Calculated properties

Experiment gives InN (P63mc) a volume of 15.39 Å³/atom (diffraction). According to GFN1-xTB (tight binding), wurtzite InN [#186] has an average volume per atom of 17 Å3/atom.